Sr2ScO3F (P4/nmm) was studied in MS-PBEl, where its E_f equals -3.25 eV per atom.
CaTaO2 (C2/m) was studied in HSE (remark: doubtful: it includes the strain energy of another functional's geometry), where its E_f equals -2.03 eV per atom.
Within LDA, Ge2HfZrO6 (Pm) (remark: doubtful: it includes the strain energy of another functional's geometry) is found to have an E_f of -2.76 eV per atom.
Within GGA-PBEsol, ZrTlAl2 (P4/mmm) is found to have an E_f of -0.20 eV per atom.
Within LDA, Ta4Nb2C3 (P3m1) (remark: doubtful: it includes the strain energy of another functional's geometry) is found to have an E_f of -0.59 eV per atom.
Cd3Hg3SSe5 (P3m1) was studied in PET-OMat-S+D3(BJ) (machine-learned potential), where its E_f equals -0.36 eV per atom.
NaInTe (Cmcm) was studied in HSE (remark: doubtful: it includes the strain energy of another functional's geometry), where its E_f equals -0.68 eV per atom.
PtNi4In (P-6m2) was studied in SevenNet-l3i5 (machine-learned potential), where its E_f equals -0.01 eV per atom.
Tl2AgRhCl6 (Fm-3m) was studied in GGA-PBEsol, where its E_f equals -0.76 eV per atom.
Within GGA-PBEsol, Pb2CdSnSe4 (Cmmm) is found to have an E_f of -0.46 eV per atom.
Within GGA-PBEsol, Lu2ScInN (P4/mmm) is found to have an E_f of -1.13 eV per atom.
dicesium hexachloroplutonate (P-3m1) was studied in r²SCAN, where its E_f equals -2.30 eV per atom. In experiments on Cs2PuCl6 (P-3m1), the formation enthalpy is -1950 kJ/mol (298 K, solution calorimetry in aqueous acid).